DFT results

| Crystal | Symmetry | Case | measured | Method | Remark | Result |
|---|---|---|---|---|---|---|
| Si7C | Pm | at 10 GPa | - | DFT (r2SCAN) | - | cell parameter a 5.896 Å; b lattice parameter 3.516 Å; c lattice constant 6.170 Å; density 2.708 g/cc; average nearest-neighbor distance 2.085 Å; shortest bond length from C to its first coordination sphere 1.897 Å |
| Au3CuNi2Sn6 | #162 | +0.5% (0001) biaxial strain | - | DFT (r2SCAN) | - | cell parameter a 7.230 Å; c lattice constant 5.296 Å; density 10.28 g/cc; average nearest-neighbor distance 2.646 Å; shortest bond length from Au to its first coordination sphere 2.648 Å; maximum distance from Au to its first-shell neighbors 2.882 Å |
| CoFeSc | #74 | - | - | DFT (r2SCAN) | - | cell parameter a 5.006 Å; b lattice parameter 5.022 Å; density 6.212 g/cc; average nearest-neighbor distance 2.575 Å |
| C2CrHf4N3 | #107 | - | - | DFT-PBEsol | not the ground state | cell parameter a 3.162 Å; c lattice constant 22.41 Å; density 12.33 g/cc; average nearest-neighbor distance 2.174 Å |
| As2BiSb3Y6 | #12 | -1.5% (001) biaxial strain | - | DFT (r2SCAN) | - | cell parameter a 18.52 Å; b lattice parameter 4.243 Å; c lattice constant 8.723 Å; density 6.247 g/cc; average nearest-neighbor distance 2.958 Å; shortest bond length from As to its first coordination sphere 2.904 Å |
| RbLi2BrCl2 | Immm | -0.8% uniaxial strain along [010] | - | hybrid DFT (HSE06) | - | cell parameter a 4.253 Å; b lattice parameter 5.366 Å; c lattice constant 13.04 Å; density 2.792 g/cc; average nearest-neighbor distance 2.616 Å; shortest bond length from Rb to its first coordination sphere 3.424 Å |
| ordered ZnS0.25Se0.75 | #38 | -1% [010] uniaxial strain | - | DFT (r2SCAN) | - | cell parameter a 3.957 Å; b lattice parameter 7.835 Å; c lattice constant 11.25 Å; density 5.049 g/cc; average nearest-neighbor distance 2.389 Å; shortest bond length from S to its first coordination sphere 2.347 Å |
| Cd3HgS3Se | Amm2 | - | - | DFT-PBEsol | - | cell parameter a 4.175 Å; b lattice parameter 8.345 Å; c lattice constant 11.79 Å; density 5.765 g/cc; average nearest-neighbor distance 2.536 Å |
| HKP | #1 | +1.5% [100] uniaxial strain | - | DFT-PBEsol | - | cell parameter a 4.959 Å; b lattice parameter 5.793 Å; c lattice constant 5.945 Å; density 1.621 g/cc; average nearest-neighbor distance 1.857 Å; shortest bond length from K to its first coordination sphere 2.622 Å |
| C2H3AuClN | P21/m | - | - | r²SCAN+D3(BJ) | - | cell parameter a 3.947 Å; b lattice parameter 6.156 Å; c lattice constant 9.054 Å; density 4.133 g/cc; average nearest-neighbor distance 1.358 Å; lattice parameter β (conventional cell) 92.73 degrees |
| Ag2CaPbSSe3 | #1 | under 1 GPa pressure | - | DFT-PBEsol | - | cell parameter a 5.867 Å; b lattice parameter 6.178 Å; c lattice constant 6.181 Å; density 6.395 g/cc; average nearest-neighbor distance 2.574 Å; shortest bond length from Se to its first coordination sphere 2.533 Å |
| Ni2P2Sr | #139 | - | - | DFT (r2SCAN) | - | cell parameter a 3.886 Å; c lattice constant 11.13 Å; density 5.275 g/cc; average nearest-neighbor distance 2.429 Å |
| Rh3Zn | #44 | - | - | DFT-PBEsol | - | cell parameter a 2.700 Å; b lattice parameter 8.581 Å; c lattice constant 4.637 Å; density 11.57 g/cc; average nearest-neighbor distance 2.614 Å |
| ordered In0.5Al0.5P | #115 | under 2 GPa pressure | - | DFT (r2SCAN) | - | cell parameter a 3.982 Å; c lattice constant 5.642 Å; density 3.781 g/cc; average nearest-neighbor distance 2.405 Å |
| O5SSn2 | #114 | - | a = 10.93, c = 8.931 Å (tetragonal, X-ray diffraction), density 4.35 g/cm³ (calculated from X-ray cell) | hybrid DFT (HSE06) | - | cell parameter a 11.18 Å; c lattice constant 8.982 Å; density 4.133 g/cc; average nearest-neighbor distance 1.728 Å |
| Co3FeTi12 | #12 | - | - | DFT (r2SCAN) | - | cell parameter a 10.17 Å; b lattice parameter 8.833 Å; c lattice constant 5.348 Å; density 5.653 g/cc; average nearest-neighbor distance 2.535 Å; lattice parameter β (conventional cell) 99.40 degrees |
| Eu3SnTe5Zn | #160 | under 1 GPa pressure | - | DFT-PBEsol | - | cell parameter a 4.363 Å; c lattice constant 54.18 Å; density 7.127 g/cc; average nearest-neighbor distance 3.073 Å; shortest bond length from Eu to its first coordination sphere 3.142 Å; maximum distance from Eu to its first-shell neighbors 3.181 Å |
| BBe2HO3 | #167 | +1.5% (0001) biaxial strain | - | hybrid DFT (HSE06) | - | cell parameter a 4.502 Å; c lattice constant 23.20 Å; density 1.905 g/cc; average nearest-neighbor distance 1.411 Å; shortest bond length from Be to its first coordination sphere 1.457 Å; maximum distance from Be to its first-shell neighbors 1.637 Å |
| ordered In2Se0.5S0.5 | #166 | under 1 GPa pressure | - | DFT (r2SCAN) | - | cell parameter a 3.972 Å; c lattice constant 67.72 Å; density 6.141 g/cc; average nearest-neighbor distance 2.852 Å; shortest bond length from In to its first coordination sphere 2.758 Å; maximum distance from In to its first-shell neighbors 3.214 Å |
| GeHfMg2O6 | #146 | ordered, space group R3, 100% unlike pairs | - | hybrid DFT (HSE06) | - | cell parameter a 5.111 Å; c lattice constant 13.71 Å; density 6.353 g/cc; average nearest-neighbor distance 1.943 Å |
| K3NbO8 | I-42m | - | a = 6.803 Å (powder X-ray diffraction) | DFT (r2SCAN) | - | cell parameter a 6.815 Å; c lattice constant 7.752 Å; density 3.119 g/cc; average nearest-neighbor distance 1.831 Å |
| WV4 | I4/m | +2% biaxial strain in the (001) plane | - | DFT (r2SCAN) | - | cell parameter a 6.887 Å; c lattice constant 2.975 Å; density 9.123 g/cc; average nearest-neighbor distance 2.623 Å; shortest bond length from V to its first coordination sphere 2.618 Å; maximum distance from V to its first-shell neighbors 3.089 Å |
| Ca3Al3Sn2VO14 | P321 | - | - | DFT (r2SCAN) | - | cell parameter a 8.171 Å; c lattice constant 4.954 Å; density 4.136 g/cc; average nearest-neighbor distance 1.892 Å |
| LiH2I | P21/m | -0.75% biaxial strain in the (001) plane | - | rev-vdW-DF2 | - | cell parameter a 4.093 Å; b lattice parameter 4.107 Å; c lattice constant 9.545 Å; density 2.813 g/cc; average nearest-neighbor distance 1.805 Å; shortest bond length from H to its first coordination sphere 0.766 Å |